Computed values

DFT-r2SCAN gives TlSe-type thallium indium disulfide an atomic volume of 26.1 A^3/atom. Measurements on TlInS2 (P63/mmc) find a volume of 23.63 Å³/atom (diffraction).
MACE-MPA-0 (machine-learned potential) gives ordered Al<sub>0.5</sub>In<sub>0.5</sub>N (space group P4/mmm, No. 123) an atomic volume of 11.0 A^3/atom.
DFT-r2SCAN predicts that tantalum arsenide (space group I4<sub>1</sub>md, No. 109) has an atomic volume of 17.4 A^3/atom.
Stillinger-Weber (force field) gives zinc-blende mercury telluride an atomic volume of 33.7 A^3/atom. Experimentally, it has a volume of 33.70 Å³/atom (diffraction).
DFT (LDA) gives PbCaTi2O6 (space group I-42m) an atomic volume of 11.3 A^3/atom.
rigid-ion Morse (force field) predicts that anatase-type tin dioxide has an atomic volume of 13.2 A^3/atom. As measured, SnO2 (P42/mnm) has a volume of 11.91 Å³/atom (diffraction).
PET-OMAD-S+D3(BJ) (machine-learned potential) predicts that HgZnTeSe (space group P3m1, No. 156) has an atomic volume of 27.3 A^3/atom.
DFT-PBEsol gives CuIn<sub>4</sub> (space group Ccce, No. 68) an atomic volume of 22.4 A^3/atom.
DFT-PBE predicts that AgSb (space group P4/mmm, No. 123) has an atomic volume of 22.9 A^3/atom.
DFT-PBEsol gives Co<sub>3</sub>Fe (space group Pm-3m, No. 221) an atomic volume of 10.6 A^3/atom.
DFT-PBEsol predicts that ZrTaNbMo<sub>3</sub>C<sub>6</sub> (space group Pm, No. 6) has an atomic volume of 10.8 A^3/atom.
BLYP gives CuPdSn<sub>8</sub> (space group C222, No. 21) an atomic volume of 27.7 A^3/atom.
PET-OMat-S (machine-learned potential) gives Si3GeSn2 (space group P3m1) an atomic volume of 25.9 A^3/atom.
PET-OMat-S (machine-learned potential) gives ScVSi<sub>2</sub> (space group Pmc2<sub>1</sub>, No. 26) an atomic volume of 15.4 A^3/atom.
DFT-PBEsol gives Na4 O8 S1 Se1 (space group F222) an atomic volume of 13.4 A^3/atom.
r2SCAN+rVV10 gives Mg2CdCl6 (space group P-31m) an atomic volume of 22.8 A^3/atom.
PET-OMAD-S (machine-learned potential) gives PtIrSi<sub>2</sub> (space group Pmn2<sub>1</sub>, No. 31) an atomic volume of 14.4 A^3/atom.
DFT-PBEsol predicts that CoPdGe<sub>2</sub> (space group P2<sub>1</sub>, No. 4) has an atomic volume of 13.8 A^3/atom.
PET-OMat-S (machine-learned potential) predicts that ordered Al<sub>0.25</sub>Ga<sub>0.75</sub>N (space group Pm-3m, No. 221) has an atomic volume of 9.4 A^3/atom.
DFT-PBEsol predicts that Pb<sub>3</sub>S<sub>2</sub>Se (space group P-3m1, No. 164) has an atomic volume of 26.5 A^3/atom.
DFT-PBE gives In<sub>2</sub>GaAlS<sub>6</sub> (space group R3, No. 146) an atomic volume of 20.4 A^3/atom.
DFT-PBEsol gives galena (PbS) (space group Fm-3m) an atomic volume of 25.7 A^3/atom. When it is measured, the volume is 26.06 Å³/atom (250 K, diffraction).
DFT-PBE gives ordered In<sub>0.5</sub>Al<sub>1.5</sub>O<sub>3</sub> (space group Cm, No. 8) an atomic volume of 10.9 A^3/atom.
MACE-MPA-0 (machine-learned potential) gives CoNiSi<sub>4</sub> (space group Pmmn, No. 59) an atomic volume of 13.2 A^3/atom.